C5H10N2O6 (P21) / r2SCAN+rVV10 / effective hole mass parallel to b 5.0 mₑ / m_h* along a 12 mₑ
10H-lead iodide / r2SCAN+rVV10 / computed min. direct gap 2.58 eV / computed band gap including spin-orbit coupling 1.72 eV; vs observed: PbI2 (2H, P-3m1): band gap = 2.55 eV (series limit of Wannier exciton lines, optical absorption); PbI2 (P-3m1): band gap = 2.5 eV (earlier measurements by other methods)
InS₂Ta (P6₃/mmc) / r2SCAN+rVV10 / n(In 5s) per atom summed over filled states 1.5 / DOS-weighted average of E − E_F over occupied In 5s states -4.24 eV / n(In 5p) per atom summed over filled states 1.3 / n(Ta 5d) per atom summed over filled states 4.0 / n(S 3p) per atom summed over filled states 4.5 / DOS-weighted average of E − E_F over occupied S 3p states -4.05 eV
S₅Sm₂Sn (Pbam) / r2SCAN / B/G 1.83 / longitudinal wave velocity 5.03 km s⁻¹ / S-wave velocity V_S 2.83 km s⁻¹ / average speed of sound 3.15 km s⁻¹ / Debye temperature 336 K / minimum lattice thermal conductivity κ_min 0.77 W/m-K
PbSnTe2 (R-3m) / r2SCAN+rVV10 / average QTAIM charge of Pb 0.73 e / average QTAIM charge of Sn 0.73 e / average QTAIM charge of Te -0.73 e
Ag₂AlSc₃ (P4/mmm) / r2SCAN / n(Sc 3d) per atom summed over filled states 1.9 / DOS-weighted average of E − E_F over occupied Sc 3d states -1.76 eV / n(Ag 4d) per atom summed over filled states 9.7 / DOS-weighted average of E − E_F over occupied Ag 4d states -5.38 eV / n(Al 3p) per atom summed over filled states 2.6 / DOS-weighted average of E − E_F over occupied Al 3p states -2.42 eV
AgCl₆CoRb (C2) / r2SCAN+U+rVV10 / energy above hull (E_hull) 96 meV atom⁻¹ / ρ 3.03 g/cm3
CaAuIn2 (Cmcm) / r2SCAN / reflectivity (450 nm) 64 % / reflectivity (550 nm) 58 % / reflectivity (633 nm) 56 % / reflectivity (650 nm) 57 %
AsAu₃Ca₄ (I4/mmm) / r2SCAN / n(Au 5d) per atom summed over filled states 9.9 / DOS-weighted average of E − E_F over occupied Au 5d states -4.74 eV / n(As 4s) per atom summed over filled states 1.8 / DOS-weighted average of E − E_F over occupied As 4s states -10.71 eV / n(As 4p) per atom summed over filled states 4.8 / DOS-weighted average of E − E_F over occupied As 4p states -2.40 eV
LiAsF6 (R-3) / HSE06 / computed band gap 8.38 eV
C₁₁H₁₃NO₃ (P1̄) / r2SCAN+rVV10 / atomic volume 8.6 A^3/atom
InNZr₃ (C2/m) / r2SCAN / resistivity × MFP, worst axis 43.0 ×10⁻¹⁶ Ω m²